{"compound": "FeGeSi30", "space_group": "P1, triclinic", "method": "r2SCAN meta-GGA", "mass per unit volume [g/cc]": 2.51, "energy relative to competing phases [meV atom⁻¹]": 107, "cohesive energy E_c [eV/atom]": 4.56}
{"compound": "KGe3Te4 (1 3 0)", "space_group": "Cmmm, orthorhombic", "method": "r²SCAN+rVV10", "remark": "perhaps lowered by a distortion", "surface formation energy [J/m²]": 0.19}
{"compound": "Cu4Te3Se", "space_group": "Pmn21", "method": "r2SCAN meta-GGA", "G-modulus [GPa]": 10, "tensile modulus [GPa]": 30}
{"compound": "tetradymite-type Bi2Te2Se", "space_group": "R-3m", "method": "HSE06 hybrid DFT", "theoretical minimum direct band gap [eV]": 0.76, "theoretical electronic band gap E_g with SOC included [eV]": 0.19, "expt.": "band gap 0.3 eV (n-type), band gap 0.29 eV (maximum of Bi2Te3-Bi2Se3 alloy series, near this composition)"}
{"compound": "pyrochlore Cd2Nb2O7", "method": "r2SCAN meta-GGA", "net magnetic moment μ [μB/atom]": 0.00}
{"compound": "Nb3Tc2", "space_group": "P4/mmm, tetragonal", "method": "r2SCAN meta-GGA", "mass per unit volume [g/cc]": 9.60, "energy relative to competing phases [meV atom⁻¹]": 16, "cohesive energy E_c [eV/atom]": 6.71, "DOS at the Fermi level [per eV per atom]": 0.47}
{"compound": "PbSnTe2", "space_group": "R-3m, rhombohedral", "method": "r2SCAN meta-GGA", "enthalpy of formation [eV/atom]": -0.38}
{"compound": "BaSi2O2N2", "space_group": "Pbcn, orthorhombic", "method": "PBEsol ΔSCF, scaled to measurement", "estimated energy of the first Ce³⁺ 4f–5d absorption band [eV]": 3.39}
{"compound": "ScTiN2", "space_group": "I4_1/amd, tetragonal", "method": "r2SCAN meta-GGA", "mass per unit volume [g/cc]": 4.86, "energy relative to competing phases [meV atom⁻¹]": 26, "cohesive energy E_c [eV/atom]": 6.61, "DOS at the Fermi level [per eV per atom]": 0.33}
{"compound": "ScHf5N6", "space_group": "C2/m", "system": "interstitial F", "method": "r2SCAN meta-GGA", "interstitial fluorine binding energy [eV]": 0.35, "ΔV_rel(F_i) [Å³]": 11.4, "ΔM_tot of the cell on adding one F atom [μ_B]": 0.00}
{"compound": "Sc3Te2Se2", "space_group": "C2/m", "system": "(001) surface", "method": "r2SCAN meta-GGA", "r2SCAN-calculated energy of nondissociative adsorption of NH3 [eV]": -1.25}
{"compound": "PdGeS3", "space_group": "C2/m", "system": "Ge on S's site", "method": "r²SCAN+rVV10, against HSE06's band edges", "acceptor level above the VBM [eV]": 1.95, "depth ΔE of the deepest defect level from the closer of E_c and E_v [eV]": 0.28}
{"compound": "Nb2Pt (3 1 0)", "space_group": "P4_2/mnm, tetragonal", "method": "r2SCAN meta-GGA", "surface formation energy [J/m²]": 2.54}
{"compound": "Zn4Cr3Sb(P2O7)4", "space_group": "P1", "method": "HSE06 hybrid DFT", "mean atomic volume [A^3/atom]": 12.6}
{"compound": "Bi2SeS2", "space_group": "R-3m, rhombohedral", "method": "r²SCAN+D4", "enthalpy of formation [eV/atom]": -0.41}
{"compound": "W2Al", "space_group": "P-3m1, trigonal", "method": "r2SCAN meta-GGA", "enthalpy of formation [eV/atom]": -0.03}